Simulation summary

NaPSeTe (P3m1), at 1.5 GPa | PBEsol | lattice constant a 4.386 Å | lattice constant c 7.076 Å | density 3.670 g/cm³ | mean distance to the nearest neighbour 2.533 Å | shortest distance from Te to its first shell of neighbours 2.382 Å | longest distance from Te to its first shell of neighbours 2.382 Å
MnFe2Co (Pmmm), -2.25% uniaxial strain along [100] | PBE | lattice constant a 2.752 Å | lattice constant b 4.050 Å | lattice constant c 4.058 Å | density 8.282 g/cm³ | mean distance to the nearest neighbour 2.448 Å | shortest distance from Mn to its first shell of neighbours 2.448 Å
epsilon-FeSi-type nickel monosilicide | PBE | lattice constant a 4.520 Å | density 6.244 g/cm³ | mean distance to the nearest neighbour 2.367 Å | shortest distance from Si to its first shell of neighbours 2.367 Å | longest distance from Si to its first shell of neighbours 2.450 Å; vs measured: NiSi (B31 (MnP type), Pnma): density 5.86 g/cm³
MgCdZn2O4 (Pm), -1.6% biaxial strain in the (001) plane | PBE | lattice constant a 5.340 Å | lattice constant b 3.308 Å | lattice constant c 5.983 Å | density 5.207 g/cm³ | mean distance to the nearest neighbour 2.011 Å | shortest distance from Zn to its first shell of neighbours 1.955 Å
cubic B4PN3 (P-43m, cubic) | PBEsol | lattice constant a 3.875 Å | density 3.317 g/cm³ | mean distance to the nearest neighbour 1.660 Å
InGa2AlAs4 (R3m) | PBE | lattice constant a 4.138 Å | lattice constant c 40.64 Å | density 4.802 g/cm³ | mean distance to the nearest neighbour 2.505 Å | shortest distance from Al to its first shell of neighbours 2.468 Å | longest distance from Al to its first shell of neighbours 2.513 Å
CoB (Pnma), +1.2% uniaxial strain along [010] | PBE | lattice constant a 5.149 Å | lattice constant b 3.101 Å | lattice constant c 3.912 Å | density 7.416 g/cm³ | mean distance to the nearest neighbour 1.968 Å | shortest distance from Co to its first shell of neighbours 2.076 Å; vs measured: CoB (Pnma): a = 5.25, b = 3.042, c = 3.956 Å (powder X-ray diffraction, on the paper's own axes); unstrained CoB (orthorhombic, Pnma): density 7.25 g/cm³
O3-NaRhO2, +1.5% (0001) biaxial strain | PBEsol | lattice constant a 3.169 Å | lattice constant c 15.03 Å | density 6.019 g/cm³ | mean distance to the nearest neighbour 2.150 Å | shortest distance from Na to its first shell of neighbours 2.389 Å | longest distance from Na to its first shell of neighbours 2.389 Å; vs measured: unstrained NaRhO2 (R-3m): a = 3.097, c = 15.527 Å (diffraction)
V2MoRu (Fm-3m), at 6 GPa | r²SCAN | lattice constant a 6.001 Å | density 9.187 g/cm³ | mean distance to the nearest neighbour 2.599 Å | shortest distance from Ru to its first shell of neighbours 2.599 Å | longest distance from Ru to its first shell of neighbours 2.599 Å | change in volume -2.200 %
Li2ZrWO6 (R3) | PBEsol | lattice constant a 5.171 Å | lattice constant c 13.88 Å | density 5.966 g/cm³ | mean distance to the nearest neighbour 1.953 Å
Bi5SbTe6 (P3m1) | PBE+D3(BJ) | lattice constant a 4.405 Å | lattice constant c 23.71 Å | density 8.053 g/cm³ | mean distance to the nearest neighbour 3.089 Å
rhombohedral TiMoN2 (R-3m, rhombohedral) | PBE | lattice constant a 3.008 Å | lattice constant c 15.08 Å | density 7.240 g/cm³ | mean distance to the nearest neighbour 2.123 Å